Q: What does r2SCAN give for half-Heusler TbNiSb?
A: The atomic volume is 21.2 Å³/atom.
When it is measured, the volume is 21.11 Å³/atom (diffraction).

Task: estimate the r2SCAN result for Ca3Pd15Sb2 (space group P4/mmm, #123).
Answer: atomic volume 16.8 Å³/atom

Task: estimate the r2SCAN result for MoGaAl4 (space group P6322) (no spin).
Answer: atomic volume 15.2 Å³/atom

Q: What does r2SCAN+rVV10 give for RhTaF8 (space group P-1, #2)?
A: The atomic volume is 13.6 Å³/atom.

Task: estimate the r2SCAN+rVV10 result for K2B3ON3 (space group P321, #150).
Answer: atomic volume 14.6 Å³/atom

Q: What does r2SCAN give for uranium tetraaluminide (space group Cmmm, #65)?
A: The atomic volume is 18.8 Å³/atom.

Task: estimate the r2SCAN+rVV10 result for RbGeBr3 (space group P21/m).
Answer: atomic volume 33.8 Å³/atom
As measured, RbGeBr3 (Pna21) has a volume of 34.80 Å³/atom (diffraction).

Q: What does r2SCAN+rVV10 give for Ca2BeF6 (space group C2/c, #15)?
A: The atomic volume is 11.4 Å³/atom.

Task: estimate the r2SCAN result for CoAl3 (space group Pnma, #62).
Answer: atomic volume 14.0 Å³/atom

Q: What does r2SCAN+rVV10 give for boron subphosphide (space group R-3m, #166)?
A: The atomic volume is 8.7 Å³/atom.

Task: estimate the r2SCAN result for CaLuPt2 (space group Pm-3m, #221).
Answer: atomic volume 20.3 Å³/atom

Task: estimate the r2SCAN result for B2 RhIn.
Answer: atomic volume 16.4 Å³/atom
Experiment gives it a volume of 16.32 Å³/atom (diffraction).

Q: What does r2SCAN+rVV10 give for CaSn2F6 (space group P3, #143)?
A: The atomic volume is 17.0 Å³/atom.
Experiment gives CaSn2F6 (P-1) a volume of 16.73 Å³/atom (diffraction).

Task: estimate the HSE06+D3 result for HfBrCl (space group R3m).
Answer: atomic volume 21.4 Å³/atom

Q: What does r2SCAN give for U2PtC2 (space group I4/mmm, #139)?
A: The atomic volume is 15.9 Å³/atom.

Task: estimate the r2SCAN result for SmNi4Ge (space group Cmmm).
Answer: atomic volume 14.0 Å³/atom

Task: estimate the r2SCAN+rVV10 result for Lu2ThZrSb2 (space group P222_1, #17).
Answer: atomic volume 26.4 Å³/atom

Task: estimate the r2SCAN result for CsTaNbS4 (space group Pmm2, #25).
Answer: atomic volume 24.8 Å³/atom

Q: What does r2SCAN+rVV10 give for gallium antimonate (space group P2_1/c, #14)?
A: The atomic volume is 10.7 Å³/atom.

Q: What does r2SCAN give for Pd5CdAs (space group P4/mmm, #123)?
A: The atomic volume is 16.1 Å³/atom.

Task: estimate the r2SCAN+rVV10 result for monoclinic disodium carbonate.
Answer: atomic volume 11.0 Å³/atom
In the lab, it shows a volume of 11.39 Å³/atom (110 K, diffraction).

Task: estimate the r2SCAN result for Hf3Nb2Ga3 (space group P6_3/mcm, #193).
Answer: atomic volume 18.4 Å³/atom
In the lab, it shows a volume of 18.30 Å³/atom (diffraction).

Task: estimate the r2SCAN+rVV10 result for SnAs2O7 (space group R-3, #148).
Answer: atomic volume 15.1 Å³/atom

Q: What does r2SCAN+rVV10 give for Ca2MgO2Cl2 (space group I4/mmm, #139)?
A: The atomic volume is 16.0 Å³/atom.